Q: What does DFT-PBEsol give for 4H-Au in P63/mmc?
A: The elastic Debye temperature is 154.7 K.
Experimentally, Au (phase not stated) has a Debye temperature of 165 K (limit as T approaches 0 K).

Task: estimate the PET-OMAD-S (machine-learned potential) result for NaCl-type CdTe.
Answer: elastic Debye temperature 185.7 K
As measured, CdTe (cubic, F-43m) has a Debye temperature of 160 K.

Task: estimate the DFT-r2SCAN result for fcc Pt.
Answer: elastic Debye temperature 205.9 K
In experiments on it, the Debye temperature is 240 K (calorimetric, low-temperature limit).

Task: estimate the DFT-PBEsol result for trigonal InAl2N3 in No. 156.
Answer: elastic Debye temperature 607.8 K

Task: estimate the DFT-r2SCAN result for trigonal AgCuGa in No. 156.
Answer: elastic Debye temperature 229.7 K

Task: estimate the DFT-PBEsol result for TaRuRhAl in P4mm.
Answer: elastic Debye temperature 388.3 K

Task: estimate the DFT-PBEsol result for rhombohedral ScInN2 in No. 160.
Answer: elastic Debye temperature 402.7 K

Q: What does DFT-PBEsol give for tetragonal YScN2 in No. 123?
A: The elastic Debye temperature is 728.1 K.

Q: What does DFT-PBEsol give for rhombohedral SiGe in No. 166?
A: The elastic Debye temperature is 450.3 K.

Q: What does DFT-PBEsol give for B2 YZn in Pm-3m?
A: The elastic Debye temperature is 289.7 K.
In the lab, it shows a Debye temperature of 306.8 K (single crystal, from elastic constants, single-crystal elastic constants).

Q: What does DFT-PBE give for cubic RbKMg2F6 in No. 225?
A: The elastic Debye temperature is 479.4 K.

Task: estimate the DFT-PBEsol result for hexagonal PbS in No. 194.
Answer: elastic Debye temperature 209.0 K
As measured, PbS (Fm-3m) has a Debye temperature of 228 K.

Task: estimate the DFT-PBE result for trigonal HgZnS2 in No. 156.
Answer: elastic Debye temperature 223.9 K

Task: estimate the DFT-PBE result for tetragonal YInN2 in No. 115.
Answer: elastic Debye temperature 322.5 K

Q: What does DFT-PBEsol give for tetragonal PdTi in No. 123?
A: The elastic Debye temperature is 377.3 K.

Q: What does DFT-PBEsol give for tetragonal WCo2Al in No. 123?
A: The elastic Debye temperature is 516.0 K.